ordered Hf0.5Zr0.5SiO4 (No. 47)
functional: SevenNet-0 (machine-learned potential)
cell volume per atom: 11 Å^3/atom

CsTlI3 (No. 221)
functional: GGA-PBE
cell volume per atom: 50 Å^3/atom

Mg2SO (No. 123)
functional: r²SCAN
cell volume per atom: 14 Å^3/atom

WCS (No. 12), at 7.5 GPa
functional: PET-MAD-S 1.6 (machine-learned potential)
cell volume per atom: 11 Å^3/atom

ordered Si0.5Ge0.5 (No. 119)
functional: PW91
cell volume per atom: 17 Å^3/atom

S (No. 221), [111] axis strained uniaxially by +1%
functional: GGA-PBE
remark: doubtful: the k-mesh, or the interpolation on it, may be too coarse
cell volume per atom: 17 Å^3/atom
observed: unstrained S (Fddd): volume = 25.76 Å³/atom (298 K, diffraction)

SnCdS2 (P4/mmm), +2% uniaxial strain along [100]
functional: r²SCAN
cell volume per atom: 22 Å^3/atom

cubic Laves phase LaAl2 (No. 227)
functional: r²SCAN
cell volume per atom: 22 Å^3/atom

ordered Ta0.75Nb0.25As0.75P0.25 (No. 5), +2.4% biaxial strain parallel to (001)
functional: SCAN
cell volume per atom: 17 Å^3/atom

Hg3SnSe2Te2 (Pmmm)
functional: GGA-PBEsol
cell volume per atom: 26 Å^3/atom

MnFe2Ni3 (Pmmm), +1.5% biaxial strain in the (100) plane
functional: r²SCAN
remark: doubtful: it relaxed to a cell whose proportions differ from the given one's by over 8%
cell volume per atom: 12 Å^3/atom

Pt3Ge (C2/m), at 3 GPa
functional: GGA-PBEsol
cell volume per atom: 15 Å^3/atom

cubic Li3Sb, -1.2% biaxial strain parallel to (111)
functional: MACE-MPA-0 (machine-learned potential)
cell volume per atom: 17 Å^3/atom
observed: unstrained Li3Sb (Fm-3m): volume = 17.75 Å³/atom (diffraction)

CaPtCdSn (No. 38), +1.5% biaxial strain parallel to (010)
functional: GGA-PBEsol
cell volume per atom: 22 Å^3/atom

ordered RbCaAs0.5Sb0.5 (No. 99), +0.5% biaxial strain parallel to (001)
functional: GGA-PBEsol
cell volume per atom: 37 Å^3/atom

Hf3Ge2 (No. 127)
functional: GGA-PBEsol
cell volume per atom: 18 Å^3/atom